First-principles data

[PBEsol] chalcopyrite copper indium diselenide (110), 8.2 Å film: EA = 4.39 eV [experiment: CuInSe2 (chalcopyrite, I-42d): electron affinity 4.58 eV (300 K)]
[PBEsol] rhombohedral AlAs3Ga3Sb (#160): longitudinal wave velocity of the polycrystalline aggregate = 4.821 km/s, speed of sound (shear waves, polycrystal) = 2.771 km/s, Debye characteristic temperature from elastic data = 316.8 K
[PBE] cubic C4Si3Ta (#215): mixing energy relative to SiC and TaC in the F-43m structure = 315.8 meV/atom
[PET-OMAD-S (machine-learned potential)] rhombohedral CGeSi2 (#160): formation energy = 0.29 eV atom⁻¹
[PBE] Ge4TeS3Se4, sheet (remark: doubtful): enthalpy of mixing from the two-dimensional end members GeSSe and GeTeSe of the same structure type = 8.902 meV/atom
[PET-OMat-S (machine-learned potential)] monoclinic GeN4SiZn2 (#7): Debye characteristic temperature from elastic data = 654.0 K
[Buckingham (force field)] bronze-phase titanium dioxide: atomic volume = 11.9 A^3/atom [experiment: TiO2 (P42/mnm): volume 10.40 Å³/atom (diffraction)]
[PBE] hexagonal N3Ta2W (10-10) (#189), 4.5 Å film: calculated E_gap = 0.00 eV
[PBEsol] wurtzite Si0.5Ge0.5, aluminum atom occupying a silicon lattice site, 1 in 18: substitution energy = 0.39 eV
[PBEsol] trigonal ordered Ga0.5Al0.5N (#156), neutral aluminum vacancy, 36-atom cell, from the pure elements (remark: doubtful): formation energy E_f = 9.42 eV
[PBE+rVV10L] hexagonal NbSeTe (#186), free-standing 2D crystal, 5 layers: calculated E_gap = 0.00 eV
[PET-OMat-S (machine-learned potential)] Ga3Al2P2As3 (Imm2), (100) surface, 6.0 Å film: E_surf = 0.72 J m⁻²
[PBE0@PBE] rhombohedral ordered Mg0.5Zn0.5Se (11-20) (#160), 8.2 Å film: calculated lowest direct band-gap energy E_dir = 3.975 eV
[PBE] rutile vanadium dioxide (100), 11.5 Å film: E_vac − E_F = 5.78 eV [experiment: VO2 (P21/c): work function 4.81 eV]
[SevenNet-0 (machine-learned potential)] antiperovskite Ca3OSn, phosphorus atom occupying an oxygen lattice site, 1 in 7: substitution energy = 4.74 eV
[PBE] tetragonal zirconium oxysulfide: calculated E_gap = 0.82 eV
[MACE-MPA-0 (machine-learned potential)] trigonal Hf3Pd12Th (#164): formation energy = -0.86 eV atom⁻¹
[PBEsol] trigonal AlRu3Si2 (#164) (remark: doubtful): electronic density of states near the Fermi level (within about 0.4 eV) = 0.280 states/eV per atom, ħω_p (directional average) = 5.870 eV, ħω_p,ab = 5.883 eV, bare c-axis plasma frequency ω_p,c = 5.843 eV
[LDA] GeFe2O4 (Fd-3m): electronic density of states near the Fermi level (within about 0.4 eV) = 0.481 states/eV per atom, spin polarisation near the Fermi level = -88.83 %, max. atomic spin moment m_s = 3.513 μ_B [experiment: ordered moment 4.05 μB (for Fe, the largest amplitude of a modulated moment, at 1.8 K, by neutron diffraction, on a powder)]
[LDA] orthorhombic LiN3Si2 (110) (#36), 4.6 Å film: calculated E_gap = 3.30 eV [experiment: bulk LiN3Si2 (Cmc21): band gap 6.4 eV (powder)]
[PBEsol] monoclinic CdMgO4Zn2 (#6) (remark: doubtful): mean electronic dielectric constant ε_∞ = 5.275, long-wavelength refractive index n_∞ averaged over polarisation directions = 2.297
[MACE-MPA-0 (machine-learned potential)] tetragonal zirconium silicate (#141): formation energy = -3.28 eV atom⁻¹ [experiment: formation enthalpy -2033.4 kJ/mol (zircon, 298 K)]
[PET-MAD-S 1.6 (machine-learned potential)] Y2ScInN4 (Cm), (010) surface, 6.8 Å film: E_surf = 2.15 J m⁻²
[r²SCAN+D3(BJ)] monoclinic ordered W0.5Mo0.5Se2 (#12), free-standing 2D crystal, 2 layers: ionization potential = 5.19 eV
[PBE] tetragonal ordered Ta0.5Nb0.5Co3 (#123), neutral niobium vacancy, 32-atom cell: average outward displacement of the defect's nearest neighbors = -0.099 angstrom, largest host-atom relaxation distance = 0.113 angstrom
[PET-OMat-S (machine-learned potential)] monoclinic BrCdI3Sn (#8) (remark: doubtful: it includes the strain energy of another functional's geometry): formation energy = -0.74 eV atom⁻¹
[PBE] Ga4PN3 (P-43m): mixing energy relative to GaP and GaN in the F-43m structure = 199.0 meV/atom
[r²SCAN] K (Im-3m), (001) surface, 10.4 Å film: E_vac − E_F = 2.25 eV [experiment: K (bcc, Im-3m): work function 2.3 eV (polycrystal, photoelectric)]
[PBE0@PBE] orthorhombic GeSi5 (100) (#44), 7.8 Å film, hydrogen-capped: calculated E_gap = 2.55 eV
[HSE06@PBE] tetragonal thallium gallium telluride (101) (#140), 5.3 Å film: ionization potential = 5.12 eV
[LDA] Pb2SSe5Sn2, free-standing 2D crystal: formation energy = -0.31 eV atom⁻¹
[LDA] hexagonal LiS3Te2Y3 (#189) (remark: doubtful): conduction-band effective mass = 1.12 mₑ